Cu2MnGeS4 (I-42m), +1% biaxial strain in the (001) plane / r2SCAN meta-GGA / maximum local spin moment: 4.335 μ_B / median optical transition energy: 4.904 eV / E(ε) − E(0): 0.989 meV atom⁻¹ / mean in-plane stress (negative in compression): 0.893 GPa; vs lab value: unstrained Cu2MnGeS4 (Pmn21): ordered moment = 4.3 μB (for Mn, neutron diffraction)
VF4 (vanadium tetrafluoride) (P21/c), ferromagnetic (001) sheets with alternating magnetization / rev-vdW-DF2 / maximum local spin moment: 0.912 μ_B / total energy referenced to the ferromagnetically initialised calculation: -11.39 meV per V atom
CoOF (cobalt oxyfluoride) (P41212), 90° spin-spiral state / r2SCAN meta-GGA / maximum local spin moment: 1.871 μ_B / relative energy vs. the run started with all spins parallel: -57.09 meV per Co atom
V3SSe5 (Cm) / r2SCAN+D3(BJ) / maximum local spin moment: 1.120 μ_B